Compound	Symmetry	experiment	Method	Mean atomic volume [A^3/atom]
chalcopyrite copper gallium diselenide	-	volume 21.76 Å³/atom (293 K, diffraction)	DFT-PBEsol	21.5
Pt₁₀In₅Ga	P2/m, No. 10	-	DFT-PBEsol	16.3
InGa₃P₄	Pm3̄m, No. 221	-	optB88-vdW	19.1
Hf₃Ru₄In	C2/m, No. 12	-	DFT-r2SCAN	16.7
AuNiSb	F4̄3m, No. 216	-	r²SCAN+rVV10	18.0
NbNi	P4/mmm	-	DFT (LDA)	13.4
WPd₇Pt	Imm2, No. 44	-	DFT-PBEsol	14.6
Y₇Ir₂Te₂	Imm2, No. 44	-	DFT-r2SCAN	27.0
YMnNiGe₂	I4̄m2, No. 119	-	DFT-PBEsol	16.2
ZnTeO3	Pnma	ZnTeO3 (Pbca): volume 14.46 Å³/atom (diffraction)	DFT-HSE06	12.3
MgZr₃Ir₂NiAl₂	Amm2, No. 38	-	SevenNet-0 (machine-learned potential)	17.6
As₄SeS₃Br₄	Cm, No. 8	-	rVV10	26.3
MnP-type WP	Pnma	volume 14.39 Å³/atom (diffraction)	DFT-PBEsol	14.3
Hf₂Zr₃Rh₃	Immm, No. 71	-	DFT-PBEsol	18.1
beta-sodium disulfide	-	NaS (R-3m): volume 26.23 Å³/atom (diffraction)	SevenNet-0 (machine-learned potential)	22.7
Sr₂Ir₂Si₅Ge	Amm2, No. 38	-	PET-MAD-S 1.6 (machine-learned potential)	18.6
Ag5SnSe6	C2/m	-	DFT-PBEsol	20.7
Zr2NiGe2	C2/m	-	PET-OMat-S (machine-learned potential)	17.0
Sc₂AsSb	R3̄m, No. 166	-	DFT-r2SCAN	22.9
L21 VNi₂Al	-	-	MACE-MPA-0 (machine-learned potential)	12.1
Ge₂Te₃	R3̄m, No. 166	-	DFT-PBEsol	26.1
CaMgTi₂O₆	Pmn2₁, No. 31	-	BEEF-vdW	10.9
ZrRuFeSn	P4̄3m, No. 215	-	HISS	15.5
TaV₂Ge₂	P4/mbm, No. 127	-	DFT-r2SCAN	14.8
Ir2PtCo3	P4/mmm	-	DFT-PBEsol	12.4
Fe₂As₂TeSe	P1̄, No. 2	-	PET-OMat-S (machine-learned potential)	17.1
Rh2PtIn	I4/mmm	-	DFT-r2SCAN	15.5
NbW5Mo4	P4/mmm	-	DFT-r2SCAN	16.0
Rb₄SSe	R3̄m, No. 166	-	PET-MAD-S 1.6 (machine-learned potential)	41.0
PdCu₈	I4/mmm, No. 139	-	EAM (force field)	12.2
Fe3Ni4Ga	I4/mmm	-	SevenNet-l3i5 (machine-learned potential)	11.4
Bi₄STeSe₄	Cm, No. 8	-	rev-vdW-DF2	29.6